Calculated properties

DFT (PBEsol) predicts that α-Ga2O3 (R-3c) (-1.6% biaxial strain in the (0001) plane) has a conduction-band effective mass of 0.24 m_e. Measurements on Ga2O3 (alpha (corundum, rhombohedral), R-3c) find an electron mass of 0.316 m_e (film, along c, infrared ellipsometry).
SCAN gives Ni (No. 229) an electronic density of states near the Fermi level (within about 0.2 eV) of 0.992 states/eV per atom, a Fermi-surface average of v_F of 4.324 10⁵ m/s, a spin polarization near the Fermi level of -69.53 %, a largest atomic spin magnetic moment of 0.752 μ_B and an E − E_fcc of 138.1 meV per atom. In the lab, Ni (Fm-3m) shows an ordered moment of 0.62 μB (for Ni, neutron scattering).